| Formula | Space group | System | expt. | Theory | Cell volume per atom [Å3/atom] |
|---|---|---|---|---|---|
| TaVS<sub>5</sub> | Pm, monoclinic | P = 6 GPa | - | PET-OMat-S (machine-learned potential) | 19 |
| Zr6TiTe2 | P-62m | - | - | SevenNet-0 (machine-learned potential) | 22 |
| BaSrZr2O6 | Imm2 | -1% biaxial strain in the (010) plane | - | DFT (PBEsol) | 14 |
| zincblende cobalt mononitride | - | - | - | DFT (PBE) | 10 |
| Zr<sub>2</sub>SiGe | Pmmm, orthorhombic | - | - | LAK | 19 |
| Pd2Au3Ag | C2/m | - | - | vdW-DF2 | 19 |
| MoRu4 | P-6m2 | - | - | DFT (PBEsol) | 14 |
| wurtzite gallium mononitride | P6<sub>3</sub>mc, hexagonal | -0.75% (0001) biaxial strain | unstrained GaN (P63mc): volume 11.52 Å³/atom (diffraction) | PBE+D3(BJ) | 12 |
| Hf<sub>3</sub>TiO<sub>8</sub> | Pmm2, orthorhombic | - | - | DFT (PBE) | 11 |
| SnPbSeTe | P4/mmm, tetragonal | - | - | DFT-LDA | 29 |
| wurtzite zinc monoselenide | - | - | volume 22.39 Å³/atom (diffraction) | rSCAN | 23 |
| orthorhombic ordered PbS₀.₂₅Se₀.₂₅Te₀.₅ | Pmm2, no. 25 | -1.6% (001) biaxial strain | - | GFN1-xTB (tight binding) | 27 |
| TaNb3C4 | Imm2 | - | - | revPBE | 12 |
| PbTiO<sub>3</sub> (lead(II) titanate) | R3m, rhombohedral | - | PbTiO3 (P4mm): volume 12.67 Å³/atom (158 K, diffraction) | PBEsol+U | 12 |
| InGaAsBi | P3m1 | - | - | DFT (PBE) | 32 |
| TiNi | R-3m | at 9 GPa | TiNi (P21/m) at ambient pressure: volume 13.68 Å³/atom (diffraction) | MEAM (force field) | 13 |
| SnCdTe2 | P4/nmm | at 4 GPa | - | rev-vdW-DF2 | 28 |
| SrSc2TiO6 | Imm2 | - | - | DFT (PBEsol) | 12 |
| W<sub>3</sub>MoO<sub>12</sub> | P4, tetragonal | under uniaxial strain of +2% in the [001] direction | - | DFT (PBEsol) | 14 |
| Mg<sub>4</sub>Sb<sub>2</sub>Se | P4/mmm, tetragonal | - | - | PET-OMat-S (machine-learned potential) | 27 |
| Cd<sub>2</sub>ZnSe<sub>3</sub> | P3m1, trigonal | +0.75% (11-20) biaxial strain | - | PET-OMAD-S (machine-learned potential) | 26 |
| CsFeS<sub>2</sub> | Immm, orthorhombic | +1.5% (001) biaxial strain | unstrained CsFeS2 (Immm): volume 28.79 Å³/atom (diffraction) | DFT (PBE) | 31 |
| NbSn<sub>2</sub> | Fddd, orthorhombic | - | volume 22.12 Å³/atom (diffraction) | DFT-LDA | 21 |
| MgY<sub>2</sub>GeS<sub>6</sub> | P-6m2, hexagonal | P = 8 GPa | - | DFT (PBEsol) | 21 |
| CoPt<sub>2</sub>NiAl<sub>4</sub> | I4mm, tetragonal | +1% (001) biaxial strain | - | PET-OMat-S (machine-learned potential) | 13 |
| half-Heusler LiAuSb | - | - | - | r2SCAN+D3(BJ) | 21 |
| Ti4HfCN4 | R3m | -2% uniaxial strain along [11-20] | - | DFT (PBE) | 10 |
| SnSi<sub>2</sub>O<sub>6</sub> | C222, orthorhombic | - | - | rigid-ion Morse (force field) | 17 |
| α-zirconium | - | +3% (10-10) biaxial strain | unstrained Zr (P63/mmc): volume 23.28 Å³/atom (diffraction) | r2SCAN meta-GGA | 24 |
| Zn<sub>3</sub>SiSe | P3m1, trigonal | - | - | MACE-MPA-0 (machine-learned potential) | 21 |
| Ti<sub>2</sub>CO<sub>2</sub> | I-4m2, tetragonal | - | - | PET-OMat-S+D3(BJ) (machine-learned potential) | 12 |
| Sc<sub>5</sub>AlN<sub>6</sub> | C2/m, monoclinic | - | - | DFT (PBEsol) | 11 |